According to DFT-PBEsol, Pt7Cu (Fm-3m, #225) (+0.5% strain applied along the [110] axis) has an atomic volume of 14.7 Å³/atom. As measured, unstrained Pt7Cu (Fm-3m) has a volume of 14.77 Å³/atom (diffraction). At the EAM (force field) level, C15 Ni2Zr (at 3 GPa) shows an atomic volume of 13.2 Å³/atom. Experiment gives Ni2Zr (Fd-3m) at ambient pressure a volume of 13.78 Å³/atom (diffraction).